| compound | space group | method | atomic volume [Å3/atom] | measured |
|---|---|---|---|---|
| SrAgP | P-6m2 | DFT (r2SCAN) | 23.6 | SrAgP (P63/mmc): volume 23.09 Å³/atom (diffraction) |
| YMgAl | P-62m | DFT (r2SCAN) | 23.7 | - |
| La5Cr3Tc3O18 | P3 | DFT (r2SCAN) | 12.3 | - |
| Mn2GeSe4 olivine | - | DFT (r2SCAN) | 23.5 | volume 23.35 Å³/atom (diffraction) |
| La3Cu3Bi4 | I-43d | r2SCAN+rVV10 | 25.2 | - |
| FeVF8 | C2/m | r2SCAN+U | 15.1 | - |
| Cs5Y3Cr2S10 | P-3m1 | r2SCAN+rVV10 | 26.2 | - |
| C14 ReBe2 | - | DFT (r2SCAN) | 9.7 | - |
| Pa3P4 | I-43d | DFT (r2SCAN) | 20.4 | volume 20.00 Å³/atom (diffraction) |
| NaPF6 | I4/m | DFT (r2SCAN) | 14.1 | NaPF6 (Fm-3m): volume 13.79 Å³/atom (diffraction) |
| Ca2EuSiO5 | P4mm | DFT (r2SCAN) | 11.9 | - |
| YMgGa | P-62m | DFT (r2SCAN) | 22.5 | volume 22.47 Å³/atom (293 K, diffraction) |